Computed values

Calculations on orthorhombic RuNi2Si6 [Immm, no. 71] with PET-OMat-S (machine-learned potential) yield a formation energy from the elements of -0.37 eV atom⁻¹.
Calculations on NiAs-type chromium monotelluride with DFT-PBE (remark: not the ground state) yield a formation energy from the elements of 0.02 eV atom⁻¹.
Calculations on rhombohedral YAlSe3 [R-3c, no. 167] with PW91 (remark: doubtful: it includes the strain energy of another functional's geometry) yield a formation energy from the elements of -1.19 eV atom⁻¹.
Calculations on tetragonal Ba3Sr3Pb2S2 [P-4m2, no. 115] with revPBE yield a formation energy from the elements of -1.11 eV atom⁻¹.
Calculations on tetragonal Sn2ZrTiO6 [P4/mmm, no. 123] with DFT (r2SCAN) (remark: doubtful: it includes the strain energy of another functional's geometry) yield a formation energy from the elements of -2.44 eV atom⁻¹.
With DFT-PBEsol, we obtain for orthorhombic Sr2SnTiO6 [Pmm2, no. 25] a formation energy from the elements of -2.76 eV atom⁻¹.
Calculations on Ca2Co2In [C2] with DFT-PBE yield a formation energy from the elements of -0.03 eV atom⁻¹.
Calculations on SbO2 [Pna21] with DFT-PBEsol yield a formation energy from the elements of -1.38 eV atom⁻¹. Experiment gives SbO2 (Pna21) a formation enthalpy of -907.5 kJ/mol for Sb2O4 (cervantite, 298.15 K).
With rSCAN, we obtain for Ta3WO8 [Cmmm] (remark: doubtful: it includes the strain energy of another functional's geometry) a formation energy from the elements of -2.61 eV atom⁻¹.
With DFT-PBEsol, we obtain for cubic perovskite BaCrO3 [Pm-3m] (remark: not the ground state) a formation energy from the elements of -2.41 eV atom⁻¹.
Calculations on orthorhombic HfMo [Cmmm, no. 65] with DFT (r2SCAN) yield a formation energy from the elements of 0.09 eV atom⁻¹.
With MACE-MPA-0 (machine-learned potential), we obtain for trigonal ordered Sn0.4375Ge0.125Si0.4375 [P3m1, no. 156] a formation energy from the elements of 0.14 eV atom⁻¹.
With DFT (r2SCAN), we obtain for orthorhombic AlB2N2P [Imm2, no. 44] (remark: doubtful: it includes the strain energy of another functional's geometry) a formation energy from the elements of -0.73 eV atom⁻¹.
Calculations on hexagonal MoTaSe4 [P-6m2, no. 187] with DFT (LDA) yield a formation energy from the elements of -0.77 eV atom⁻¹.
Calculations on orthorhombic Hf3NbO8 [Pmm2, no. 25] with DFT-PBEsol yield a formation energy from the elements of -3.33 eV atom⁻¹.
With PBE+U, we obtain for Zn3TlCrO6 [R3m] a formation energy from the elements of -1.66 eV atom⁻¹.
With DFT-PBEsol, we obtain for zinc-blende VN [F-43m] a formation energy from the elements of -1.01 eV atom⁻¹. Experiment gives VN (Fm-3m) a formation enthalpy of -1.126 eV/atom (298 K).
With DFT-PBEsol, we obtain for tetragonal TlAsGe2N4 [I-4, no. 82] (remark: doubtful) a formation energy from the elements of 0.42 eV atom⁻¹.
With DFT-PBE, we obtain for KNbO3 [Amm2] (remark: doubtful: it includes the strain energy of another functional's geometry) a formation energy from the elements of -2.61 eV atom⁻¹. As measured, it has a formation enthalpy of -1336 kJ/mol (orthorhombic perovskite, powder, 298 K, oxide melt solution calorimetry with thermochemical cycle).
Calculations on tetragonal BaBiS2F [P4/nmm, no. 129] with PBE+D3(BJ) yield a formation energy from the elements of -1.88 eV atom⁻¹.
Calculations on hexagonal BaNi9P5 [P63/mmc, no. 194] with DFT-PBE yield a formation energy from the elements of -0.68 eV atom⁻¹.
With MACE-MPA-0 (machine-learned potential), we obtain for β-thorium diarsenide a formation energy from the elements of -1.04 eV atom⁻¹.
Calculations on GeSi7 [R3m] with DFT-PBE (remark: doubtful: it includes the strain energy of another functional's geometry) yield a formation energy from the elements of 0.01 eV atom⁻¹.
Calculations on BiTeF [P63mc] with DFT (LDA) yield a formation energy from the elements of -1.19 eV atom⁻¹.
With PBE+U, we obtain for orthorhombic RbNa2FeO3 [Pnma, no. 62] a formation energy from the elements of -1.69 eV atom⁻¹.
With DFT (LDA), we obtain for monoclinic ordered Sn0.25Ge0.5Si0.25 [Cm, no. 8] (Cm atomic arrangement with 62% mixed pairs) a formation energy from the elements of 0.06 eV atom⁻¹.
Calculations on rhombohedral ordered AlTe0.5Se0.5 [R3m, no. 160] with optB88-vdW yield a formation energy from the elements of -0.60 eV atom⁻¹.
With MACE-MPA-0 (machine-learned potential), we obtain for orthorhombic RuIrO4 [Cmmm, no. 65] a formation energy from the elements of -1.06 eV atom⁻¹.
With DFT (LDA), we obtain for B1 scandium nitride a formation energy from the elements of -2.34 eV atom⁻¹. When it is measured, the formation enthalpy is -284.5 kJ/mol (single crystal, 298 K).
Calculations on orthorhombic Hg3SeTe2 [C222, no. 21] with r2SCAN+D4 (remark: doubtful: it includes the strain energy of another functional's geometry) yield a formation energy from the elements of -0.19 eV atom⁻¹.
With DFT (LDA), we obtain for hexagonal FeSbSe4 [P-6m2, no. 187] (remark: doubtful: it includes the strain energy of another functional's geometry) a formation energy from the elements of -0.01 eV atom⁻¹.
Calculations on AgLaTe2 [R-3m] with DFT-PBE yield a formation energy from the elements of -0.94 eV atom⁻¹.